Calculated properties

crystal  symmetry  case  experiment  method  remark  result
CrGeAl2  I4/mmm  +5.4% shear strain between [100] and [001]  -  r2SCAN meta-GGA  -  density of states within about 0.4 eV of the Fermi level 0.384 states/eV per atom; largest spin moment on one atom 2.603 μB
tetragonal Mg8 Rh1 U2  P4/mmm, No. 123  -  -  PBEsol+SOC  -  density of states within about 0.4 eV of the Fermi level 1.649 states/eV per atom; largest spin moment on one atom 2.210 μB; largest orbital moment on one atom, in size 3.583 μB
Hf2ZrNi4Si4  Immm  +2% uniaxial strain along [001]  -  GGA-PBEsol  -  density of states within about 0.4 eV of the Fermi level 0.394 states/eV per atom; energy relative to the unstrained cell 5.510 meV/atom; uniaxial stress, positive in tension 6.062 GPa
cubic As1 Na1 Rh1  P213, No. 198  using the SrRhAs cell parameters  -  rev-vdW-DF2  -  density of states within about 0.4 eV of the Fermi level 0.603 states/eV per atom
rhombohedral Ga1 In6 N2 Sb5  R3m, No. 160  -  -  DFT-LDA  -  density of states within about 0.4 eV of the Fermi level 0.177 states/eV per atom
trigonal S2 Se6 Sn3 Ta1  P3m1, No. 156  -  -  rev-vdW-DF2  -  density of states within about 0.4 eV of the Fermi level 0.242 states/eV per atom
tetragonal As6 Ca4 Cu8 Ga1 Ge1  I-42m, No. 121  -  -  GGA-PBEsol  doubtful  density of states within about 0.4 eV of the Fermi level 0.299 states/eV per atom
monoclinic As1 Sb1  C2/c, No. 15  -  -  r²SCAN+D3(BJ)  doubtful: the cells may differ in a second way, such as a distortion that only some of them made, so their differences needn't come from the stated change  density of states within about 0.4 eV of the Fermi level 0.157 states/eV per atom; energy relative to the Imm2 order 26.05 meV/atom
tetragonal Cu2 Si2 U1  I4/mmm, No. 139  -  ordered moment = 2 μB (for U, neutron powder diffraction)  HISS  doubtful: the run may have ended in a false, metastable or unconverged electronic or spin state  density of states within about 0.4 eV of the Fermi level 0.207 states/eV per atom; spin polarisation near the Fermi level 7.00 %; largest spin moment on one atom 2.510 μB
tetragonal Au4 Cr1 Ta7  I4mm, No. 107  -  -  r2SCAN meta-GGA  -  density of states within about 0.4 eV of the Fermi level 0.560 states/eV per atom
MgZr2Pt9  P4/mmm  -  -  SOGGA  -  density of states within about 0.4 eV of the Fermi level 0.519 states/eV per atom
tetragonal Bi2 Ni9 Zn1  P4/mmm, No. 123  -  -  WC  -  density of states within about 0.4 eV of the Fermi level 0.858 states/eV per atom; spin polarisation near the Fermi level -6.75 %; largest spin moment on one atom 0.184 μB
tetragonal Cd3 Se5 Sn3 Te1  P4mm, No. 99  using the Sn3Ge3Se5Te cell parameters  -  r2SCAN meta-GGA  -  density of states within about 0.4 eV of the Fermi level 0.149 states/eV per atom
PdPt3Se8  R-3  +1.6% biaxial strain in the (0001) plane  -  optB88-vdW  -  density of states within about 0.4 eV of the Fermi level 0.637 states/eV per atom
tetragonal Ga3 Mn2  P4/m, No. 83  spin-unpolarized  -  AM05  -  density of states within about 0.4 eV of the Fermi level 1.166 states/eV per atom
TiNb6C2N5  Imm2  -  -  r²SCAN+SOC  -  density of states within about 0.4 eV of the Fermi level 0.428 states/eV per atom